First-principles data

Task: estimate the PBEsol+DMFT result for Al2 Ni1 Pt1 (No. 123).
Answer: maximum long-time d-shell magnetic moment in the paramagnetic phase 0.062 μB, maximum equal-time d-shell moment 0.948 μB and quasiparticle mass enhancement factor m*/mb 1.130

Task: estimate the PET-OMat-S (machine-learned potential) result for Ba2 P1 Pd3 (No. 25).
Answer: formation enthalpy -0.70 eV atom⁻¹

Task: estimate the optB88-vdW result for Mo2CSi (Pmn21).
Answer: D(E) averaged from about 0.2 eV below to about 0.2 eV above EF 0.590 states/eV per atom

Task: estimate the GLLB-SC result for Al2 Ga1 N3 (No. 156) (under uniaxial strain of -3% in the [0001] direction, other dimensions fixed).
Answer: calculated electronic band gap 5.17 eV
Experimentally, Al2 Ga1 N3 (alloy, P63mc) has a band gap of 4.87 eV (film, optical transmittance and reflectance).

Task: estimate the TM result for ordered Hg0.25Mg0.75Te0.5Se0.5 (No. 38).
Answer: atomic volume 29.9 A^3/atom

Task: estimate the r²SCAN+D3(BJ) result for Bi1 O6 P1 Sr1 (No. 149).
Answer: electron effective mass m* 0.50 m₀

Task: estimate the optB88-vdW result for K6S2Se (I4/mmm).
Answer: atomic volume 34.7 A^3/atom

Q: What does OFR2 give for Cd2 O4 Rb2 Sr1 (No. 12)?
A: The formation enthalpy is -1.55 eV atom⁻¹.

Task: estimate the PET-OMat-S (machine-learned potential) result for Rb4PI (R-3m).
Answer: lowest optical phonon frequency at Γ (imaginary shown as negative) 37.82 1/cm

Task: estimate the PBEsol result for Ca2 O8 Sn3 (No. 12) ([010] axis strained uniaxially by +1%) (remark: without LO-TO splitting).
Answer: highest optical phonon frequency at Γ 605 1/cm

Task: estimate the HSE06 result for B1 Ga3 P4 (No. 160).
Answer: calculated electronic band gap 1.57 eV

Q: What does HSE06 give for YGe3 (Cmcm)?
A: The D(E) averaged from about 0.2 eV below to about 0.2 eV above EF is 0.255 states/eV per atom.

Q: What does r²SCAN+D3(BJ) give for S1 Se1 W1 (No. 8)?
A: The unit cell dimension a is 12.90 Å, the length of lattice vector b is 3.234 Å, the c-axis length is 5.586 Å, the density is 8.461 g/cm3, the mean nearest-neighbour (NN) spacing is 2.442 Å and the W–neighbour distance averaged over the 6 closest atoms is 2.466 Å.

Q: What does PBEsol give for B2 La2 N2 Ni1 Rh1 (No. 115) (remark: without LO-TO splitting)?
A: The highest optical phonon frequency at Γ is 986 1/cm.

Task: estimate the r2SCAN result for In2 La2 N7 Sc3 (No. 160).
Answer: formation enthalpy -1.23 eV atom⁻¹

Task: estimate the r2SCAN result for C1 Mg1 Sc1 Sn1 Ti1 (No. 47) (under uniaxial strain of +2.25% in the [010] direction, other dimensions fixed).
Answer: D(E) averaged from about 0.2 eV below to about 0.2 eV above EF 0.567 states/eV per atom, elastic strain energy 5.022 meV atom⁻¹ and σ (uniaxial, tension positive) 4.046 GPa

Task: estimate the r²SCAN+rVV10 result for CrWPt8Pd2 (Fmmm).
Answer: D(E) averaged from about 0.4 eV below to about 0.4 eV above EF 1.011 states/eV per atom, spin polarization near the Fermi level 13.81 %, largest atomic spin magnetic moment 2.841 μB and enthalpy of mixing ΔH_mix from the Pmmm end members WPt4Pd and CrPt4Pd -0.213 meV atom⁻¹

Q: What does HSE06 give for orthorhombic tridymite (SiO2) (No. 20)?
A: The maximum first-shell bond length around oxygen is 1.610 Å.

Task: estimate the HSE06 result for ordered Ba1.5Sr0.5ZnAsSb (No. 6).
Answer: atomic volume 34.5 A^3/atom

Q: What does r2SCAN give for Ba2 Li1 (No. 140) (in the unit cell of Ba2Zn)?
A: The bulk resistivity × MFP, c direction is 14.88 10⁻¹⁶ Ω m².

Q: What does LDA give for FeNi2Te4 (C2/m) (+3% biaxial strain in the (001) plane, other dimensions held)?
A: The D(E) averaged from about 0.2 eV below to about 0.2 eV above EF is 0.973 states/eV per atom, the spin polarization near the Fermi level is -39.86 % and the largest atomic spin magnetic moment is 1.729 μB.

Q: What does PBEsol give for Cl6 In2 Pb1 Zn1 (No. 146)?
A: The density is 4.301 g/cm3, the mean nearest-neighbour (NN) spacing is 2.619 Å, the unit cell dimension a is 7.330 Å, the c-axis length is 17.80 Å and the avg. NN distance at the Zn site (6 neighbors) is 2.451 Å.

Q: What does PBEsol give for Hf1 Ti2 Zn1 (No. 139)?
A: The lowest optical phonon frequency at Γ (imaginary shown as negative) is 134.9 1/cm, the phonon-limited in-plane resistivity ρab at 300 K is 45.76 uOhm cm, the phonon resistivity ρph parallel to c at T = 300 K is 49.32 uOhm cm, the λep is 0.247 and the mean free path le of conduction electrons at 300 K is 5.223 nm.

Q: What does HSE06 give for LiCaBr3 (R3c)?
A: The atomic volume is 28.3 A^3/atom.